First-principles data

formula  space group  system  expt.  theory  remark  result
GaTe (gallium telluride)  -  two-dimensional crystal  -  PBE  -  ionization potential (IP) 5.30 eV
intermetallic CoNiAl2 (100) surface  No. 4  13.7 Å slab  -  PBEsol  -  surface energy γ 2.04 J m-2
Sb  -  (0001) film, about 15 Å thick, with As for the outermost Sb  -  PBEsol  -  average nearest-neighbor distance 2.866 Å; distance between the outermost atomic planes 12.18 Å; substituent–host NN distance in the slab 2.808 Å
Cl1 Cs1 F1 H1 (010) surface  No. 46  6.9 Å slab  -  PBEsol  -  surface energy γ 0.12 J m-2
S3 Sb2  No. 62  two-dimensional crystal, N = 2 layers  -  MACE-MPA-0+D3(BJ) (machine-learned potential)  -  cleaving energy 0.55 J m-2
CdMnS2 (cadmium manganese sulfide)  No. 160  (11-20) surface, 8.2 Å slab  bulk Mn0.5Cd0.5S (alloy): optical gap = 2.24 eV (powder, direct-gap plot, (αhν)^2, diffuse reflectance Tauc plot)  PBEsol  not the ground state  calculated energy gap 0.50 eV
ordered AlP0.75As0.25  No. 38  neutral P monovacancy (VP) (site 2 of 2), 32 atoms per supercell, pure elements as reference  -  r2SCAN  -  energy of formation 4.64 eV
cubic Laves phase HfFe2  -  neutral Hf-on-Fe antisite defect (HfFe), supercell of 24 atoms, under iron-rich conditions  -  SevenNet-l3i5 (machine-learned potential)  -  energy of formation 2.71 eV
Si9Ge3N16  P1  C substituting for N (site 3 of 16), 1 in 16  -  HSE06  -  calculated largest E_g near the Fermi energy 3.018 eV; calculated HOMO-LUMO gap 2.332 eV; net μ_spin per cell 1 μ_B; largest single-site spin moment (m_max) 0.382 μ_B
HfTiSi2  P21/m  (110) surface, 9.0 Å film  -  PW91  -  WF 3.09 eV
ZnFe2HfO6 (zinc iron hafnium oxide)  No. 146  -  -  PBE0  -  calculated largest E_g near the Fermi energy 4.399 eV; calculated HOMO-LUMO gap 4.399 eV; largest single-site spin moment (m_max) 3.967 μ_B
TiTaO4 (titanium tantalum oxide)  No. 109  -  -  PET-OMat-S (machine-learned potential)  -  V/N 11.5 A^3/atom
ZrNbSi2 (zirconium niobium silicide)  No. 26  Sc replacing Zr (ScZr), 12.5% Sc substitution  -  WC  -  DOS within ~0.4 eV of E_F 0.470 states/eV per atom
galena (PbS)  Fm-3m  (001) surface, 14.9 Å film  PbS (Fm-3m): electron affinity = 4.6 eV (300 K)  HSE06  -  EA 3.28 eV
α-cristobalite SiO2  P43212  -  SiO2 (P42/mnm): optical gap = 8.75 eV (single crystal, 290 K, optical absorption threshold)  PBEsol  -  calculated minimum direct band gap 5.515 eV
BeOs2Si (beryllium osmium silicide)  No. 225  (110) surface, 6.1 Å slab  -  PBEsol  -  DOS within ~0.2 eV of E_F 0.775 states/eV per atom